| formula | symmetry | case | experiment | method | remark | result |
|---|---|---|---|---|---|---|
| CaCuZn2Sn | Fmm2 | - | - | rev-vdW-DF2 | - | DOS within ~0.4 eV of E<sub>F</sub> 0.459 states/eV per atom |
| scheelite-type YVO<sub>4</sub> | #88 | ε_[001] = +2%, uniaxial | - | DFT (r2SCAN) | - | mean lateral strain ε<sub>lat</sub> -0.517 % |
| tetragonal Zr<sub>4</sub>FeNi | #123 | - | - | hybrid DFT (HSE06) | doubtful | enthalpy of formation -0.14 eV atom⁻¹ |
| rhombohedral ScTiP<sub>2</sub> | #166 | 15 GPa | - | MACE-MPA-0 (machine-learned potential) | - | volume 15.1 Å^3/atom |
| D022 TiAl3 | I4/mmm | - | - | DFT (PBEsol) | - | ρ<sub>0λ</sub> within the basal plane 14.09 10⁻¹⁶ Ω m²; ρ<sub>0λ</sub> along c 15.17 10⁻¹⁶ Ω m² |
| tetragonal Zr<sub>4</sub>RhGe | #97 | - | - | DFT (PBEsol) | - | enthalpy of formation -0.66 eV atom⁻¹ |
| In3Te4 | R-3m | -1% biaxial strain in the (0001) plane | - | rVV10 | - | volume 32.1 Å^3/atom |
| orthorhombic PdGeTe | #31 | - | - | DFT (PBEsol) | - | bulk resistivity at room temperature 31.8 μΩ-cm |
| monoclinic Hg<sub>3</sub>In<sub>3</sub>As<sub>2</sub>PSe<sub>3</sub> | #8 | - | - | r2SCAN+rVV10 | doubtful: the gap is so narrow that the bands may be crossed or inverted | theoretical VBM–CBM gap 0.03 eV |
| monoclinic Mo<sub>3</sub>TeS<sub>2</sub>Se<sub>3</sub> | #8 | - | - | HISS+SOC | - | theoretical VBM–CBM gap 1.40 eV |
| tetragonal CaAuZn<sub>2</sub>Sn | #107 | using the CaAuZn<sub>2</sub>Ge cell parameters | - | DFT (PBEsol) | without LO-TO splitting | ω<sub>max</sub>(Γ) 222 1/cm |
| VRuSi | I4mm | on the lattice of MoRuSi | - | HISS | - | theoretical VBM–CBM gap 0.00 eV |
| orthorhombic CuBiHfS<sub>4</sub> | #74 | - | - | DFT (PBEsol) | - | enthalpy of formation -0.86 eV atom⁻¹ |
| LiO | P-6m2 | - | LiO (P63/mmc): highest zone-centre phonon = 788 cm⁻¹ (powder, Raman) | DFT (PBEsol) | without LO-TO splitting | ω<sub>max</sub>(Γ) 839 1/cm |
| trigonal W<sub>2</sub>MoSi<sub>2</sub>C<sub>5</sub> | #156 | - | - | hybrid DFT (HSE06) | - | DOS within ~0.2 eV of E<sub>F</sub> 0.298 states/eV per atom |
| Y3Pt2CuAl3 | P-62m | - | - | DFT (PBEsol) | - | enthalpy of formation -0.91 eV atom⁻¹ |